Crystal & Symmetry & System & Functional & Remark & Calculated band gap [eV] & measured \\
\hline
TiNbO4 & Cmmm & - & PBEsol & - & 0.00 & - \\
In3NAs2 & Imm2 & - & PBEsol & - & 0.00 & - \\
HgCdSTe & P-4m2 & keeping the HgZnSTe lattice & HSE06 & - & 0.67 & - \\
MgGePAs & R3m & - & PBEsol & - & 0.00 & - \\
B5AlSb6 & P3m1 & - & optB88-vdW & - & 0.00 & - \\
Cd3S2Se & C2 & keeping the Hg3S2Se lattice & HSE06@PBE & - & 0.96 & - \\
ZrTaC2 & R-3m & shear strain of +3.6% between the [0001] and [1-100] directions & PBE & - & 0.00 & - \\
T2-MgAl2C2 & P-3m1 & under biaxial strain of +1.2% in the (0001) plane & PBE & - & 1.66 & - \\
ZnCd3Se4 & I-42m & -2.4% uniaxial strain along [110], other dimensions held & LDA & - & 0.55 & - \\
ordered Sn0.5Si0.5O2 & I-4 & - & HSE06@PBE & - & 5.06 & - \\
Y2Sc2InGa2N7 & Imm2 & - & HSEsol & - & 2.10 & - \\
RbLaAu4O8 & I-4 & -3.6% biaxial strain in the (001) plane, other dimensions held & WC & - & 1.44 & - \\
ordered Ge0.25Si0.75O2 & Cmmm & +1.6% biaxial strain parallel to (001), zero out-of-plane strain & TPSS & - & 3.45 & - \\
NaMgGaO3 & C2/c & - & r2SCAN & - & 2.95 & - \\
Sr2TiSnO6 & P4/mmm & shear strain of +2.25% between the [110] and [001] directions & PBE & - & 2.61 & - \\
GaAlN2 & P3m1 & +2% uniaxial strain along [0001] & HSE06@PBE & - & 3.89 & - \\
ordered Sc0.5In0.5N & P4/mmm & - & GW (G₀W₀@PBE) & - & 1.40 & - \\
lanthanum aluminum germanide & I41md & - & AM05 & - & 0.00 & band gap = 0 eV (body-centred tetragonal, LaPtSi type, metallic, no gap) \\
zinc(II) oxide & - & +0.5% axial strain in the [0001] direction & GW (G₀W₀@LDA) & - & 2.18 & unstrained ZnO (P63mc): band gap = 3.44 eV \\
WSSe & - & ultrathin sheet, keeping the TiSSe lattice & WC & - & 0.87 & - \\
HgSiN2 & P3m1 & at 2.5 gigapascals & AM05 & - & 0.00 & - \\
VTiCN & R3m & +1.2% uniaxial strain along [0001] & PBE & - & 0.00 & - \\
YCd4SbO4 & P4/mmm & at 7.5 gigapascals & PBEsol & - & 0.21 & - \\
CdHgSnS4 & I-4 & - & PBE+D3(BJ) & - & 1.04 & - \\
PbC3 & P-4m2 & - & PBEsol & - & 0.00 & - \\
RuNi6Al & P4/mmm & - & r2SCAN+rVV10 & - & 0.00 & - \\
zirconium(IV) sulfide & P-3m1 & under biaxial strain of -2.25% in the (0001) plane & GW (G₀W₀@PBE) & - & 1.30 & unstrained ZrS2 (C6, P-3m1): band gap = 1.68 eV (indirect) \\
Ca2CrMoO8 & I-4m2 & - & MS2 & doubtful & 2.94 & - \\
monoclinic dicopper tin trisulfide & - & -3.6% axial strain in the [010] direction & PBEsol & - & 0.00 & - \\
Cd5ZnO6 & P-3m1 & at 20 gigapascals & HSE06 & - & 1.32 & Cd5ZnO6 (alloy, Fm-3m): optical gap = 2.88 eV (film, optical absorption) \\
SrCaZr2O6 & Imm2 & at 15 gigapascals & PBE & - & 3.84 & - \\
InGa2As3 & Imm2 & under biaxial strain of -0.5% in the (010) plane & HSEsol & - & 0.86 & - \\